r2SCAN+rVV10 predicts that CsRbCu2S2 (space group P21/m) has a DOS effective mass m_d* of the conduction band of 0.56 m_0, a CB effective density of states at room temperature of 1.1e+19 cm^-3, an energy distance from the lowest conduction band to the next of 0.31 eV, an effective hole mass of 0.70 m_0, a density of states effective mass of holes of 3.3 m_0 and a valence band effective density of states N_v at room temperature of 1.5e+20 cm^-3.
r2SCAN meta-GGA gives NaPrCu2F8 (space group I422) an average volume per atom of 13.1 Å³ per atom.
r2SCAN meta-GGA predicts that CaHfTeO6 (space group P-31c) has a ΔE_hull of 27 meV atom⁻¹, an E_coh per atom of 5.63 eV atom⁻¹, a calculated density of 6.01 g/cm³ and a ΔE_f with SOC of -2.540 eV atom⁻¹.
r2SCAN meta-GGA predicts that YAgO2 (space group P63/mmc) has a modulus of rigidity of 30.5 GPa, a Young's modulus of 84.2 GPa, a Poisson coefficient of 0.38, a calculated density of 5.76 g/cm³, a bulk modulus (K) of 113 GPa and an A^U of 6.2.
r2SCAN meta-GGA gives CaScNi2P2 (space group P-3m1) a scandium 3d occupation number per atom of 1.8, an occupied Sc 3d band centre relative to E_F of -2.55 eV, a nickel 3d occupation number per atom of 9.0, an occupied Ni 3d band centre relative to E_F of -1.95 eV, a phosphorus 3p occupation number per atom of 4.2 and an occupied P 3p band centre relative to E_F of -3.77 eV.
r2SCAN+rVV10 gives Sr2GeSe4 (space group P21/m) an average volume per atom of 28.1 Å³ per atom. Experiment gives Sr2GeSe4 (Ama2) a volume of 28.70 Å³/atom (diffraction).
r2SCAN meta-GGA predicts that CaLaPd (space group P21/c) has a lanthanum 5d occupation number per atom of 2.4, an occupied La 5d band centre relative to E_F of -1.67 eV, a lanthanum 4f occupation number per atom of 0.1, an occupied La 4f band centre relative to E_F of -2.26 eV, a palladium 4d occupation number per atom of 9.3 and an occupied Pd 4d band centre relative to E_F of -3.46 eV.
r2SCAN meta-GGA gives Ca2Pt5Cu2In (space group P4/mbm) a NN Pt–Cu separation of 2.54 Å, a NN Ca–Cu separation of 2.68 Å and a NN Pt–In separation of 2.84 Å.